DFT results

formula & symmetry & system & method & remark & result & experiment \\
\hline
Mg2LaZn2 & I4/mmm & (100) surface, 6.5 Å film & DFT-HSE06 & doubtful: it includes the strain energy of another functional's geometry & surface energy σ 1.0 J/m2 & - \\
FeSi2 & P4/mmm & (001) surface, 20.4 Å film & DFT-PBEsol & - & work function φ 5.5 eV & FeSi2 (Cmce): work function 4.7 eV (film, ultraviolet photoelectron spectroscopy) \\
GeSc2Te4 & I-4m2 & (100) surface, 14.6 Å film & DFT-r2SCAN & - & VBM depth below vacuum 4.9 eV & - \\
Mo2As3P & P1, No. 1 & - & DFT-r2SCAN & - & average distance between each As atom and its closest neighbour 2.353 angstrom & - \\
Ga2GeTe & I-42d & - & PET-OMat-S+D3(BJ) (machine-learned potential) & - & elastic stiffness c44 36.07 GPa; Poisson's ratio (Hill) 0.265; speed of sound (longitudinal, polycrystalline) 4.030 km/s; transverse elastic wave velocity in the polycrystal 2.278 km/s; Debye temperature from elastic constants 252.4 K & - \\
YPtAs & P63/mmc, No. 194 & calcium dopant on an yttrium site (site 2 of 2), Ca doping level: 25% & DFT-PBEsol & - & DOS near EF (about ±0.4 eV) 0.335 states/eV per atom & - \\
Fe2Te & P-3m1, No. 164 & indium dopant on an iron site (10-fold site), site fraction 1/16 & DFT-r2SCAN & - & DOS near EF (about ±0.4 eV) 0.534 states/eV per atom; spin polarization near the Fermi level -32.10 %; net spin magnetization integrated over the cell 43.59 μB; maximum spin magnetic moment on a single atom 3.022 μB & - \\
RbMn5S8 & C2/m, No. 12 & - & DFT-PBEsol & - & average distance between Mn and its 6 nearest neighbours 2.313 angstrom & - \\
Nb2TiVO8 & Imm2, No. 44 & sulfur dopant on an oxygen site (site 1 of 4), site fraction 1/24 & DFT-PBEsol & - & DOS near EF (about ±0.4 eV) 0.433 states/eV per atom; spin polarization near the Fermi level 41.26 %; net spin magnetization integrated over the cell 8.539 μB; maximum spin magnetic moment on a single atom 1.569 μB & - \\
Y2RhPd & Fm-3m, No. 225 & (1 1 0) face, 4.8 Å slab & DFT-PBEsol & - & surface energy σ 1.1 J/m2 & - \\
FePt4 & R-3m & (10-11) surface, 4.7 Å film & DFT-PBEsol & - & DOS near EF (about ±0.2 eV) 1.179 states/eV per atom; spin polarization near the Fermi level -12.53 %; maximum spin magnetic moment on a single atom 3.139 μB & - \\
SnTiNb2S8 & C2 & - & rVV10 & - & V/N 21 Å^3/atom & - \\